First-principles data

| Crystal | Symmetry | Case | Method | Remark | Calculated E_gap [eV] | lab value |
|---|---|---|---|---|---|---|
| tetragonal WBaO₄ | - | - | DFT-r2SCAN | - | 5.14 | - |
| NiPdTaTe₃ | P2₁/m, #11 | two-dimensional crystal, layer count 1 | HSE06+D3(BJ) | - | 0.00 | - |
| CrCu₂S₄ | P-42m, #111 | two-dimensional crystal, layer count 2 | DFT-HSE06 | doubtful: the run may have ended in a false, metastable or unconverged electronic or spin state | 1.18 | - |
| hcp Ba | - | - | DFT-HSE06 | - | 0.00 | Ba (Im-3m): band gap 0 eV (a metal, no gap) |
| PbGe3SSe3 | Cm | - | DFT-PBEsol | - | 0.19 | - |
| Ag₃Au₂(010) | Immm, #71 | 4.1-Å-thick slab | MS-B86bl | - | 0.00 | - |
| Rb2CdZn2O4 | C2/m | (110) surface, 6.5 Å film | DFT-PBEsol | doubtful: the cells may differ in a second way, such as a distortion that only some of them made, so their differences needn't come from the stated change | 1.80 | - |
| WSi₂C₃(100) | Imm2, #44 | 4.6-Å-thick slab | DFT-r2SCAN | - | 0.00 | - |
| Ag₈AuPt₂ | C2/m, #12 | - | HSEsol | - | 0.00 | - |
| ZnMoZrHf(110) | P4mm, #99 | 7.1-Å-thick slab | HSE12+SOC | - | 0.00 | - |
| ordered Ta₀.₇₅Nb₀.₂₅C | Fmm2, #42 | - | DFT-PBEsol | - | 0.00 | - |
| MoSc₅N₆ | C2/m, #12 | - | DFT-HSE06 | - | 0.00 | - |
| Ga₂Ca₂Sr(100) | I4/mmm, #139 | 12.1-Å-thick slab | DFT-r2SCAN | - | 0.00 | - |
| AgCl | P4₂/mnm, #136 | - | HISS | - | 3.25 | AgCl (Fm-3m): band gap 3.25 eV (indirect) |
| SrSiVBiO8 | P3 | - | DFT-HSE06 | - | 3.19 | - |
| D024 Pd₃Zr | P6₃/mmc, #194 | - | DFT-HSE06 | - | 0.00 | - |
| Ni₃IrSe₈ | P-3m1, #164 | two-dimensional crystal, layer count 2 | HSE06+D3(BJ) | - | 0.00 | - |
| SnGe₄C₂Si | I-4, #82 | - | vdW-DF3-opt1 | - | 0.39 | - |
| ordered In₀.₆Ga₀.₄Te(110) | I4/mmm, #139 | 12.1-Å-thick slab | HSEsol | - | 0.00 | - |
| Ge3Si6C | R3m | (11-20) surface, 3.7 Å film | DFT-r2SCAN | - | 0.78 | - |
| LaPdGeN | P4/nmm | - | DFT (LDA) | - | 0.00 | - |
| B20 AlPt | - | - | DFT-HSE06 | - | 0.00 | band gap 0 eV (cubic chiral B20 (FeSi type), metallic, no gap) |
| ordered In₀.₂Ga₀.₈As(010) | Cm, #8 | 4.1-Å-thick slab | DFT-HSE06 | - | 2.24 | In0.2Ga0.8As (alloy, F-43m): band gap 1.13 eV (film, 300 K, direct; epitaxial single crystal on (100) GaAs, n = 1e17-1e18 cm-3, electroreflectance) |
| Nb3B2 | P4/mbm | (101) surface, 8.7 Å film | BEEF-vdW | - | 0.00 | bulk Nb3B2 (P4/mbm): band gap 0 eV (metallic, no gap) |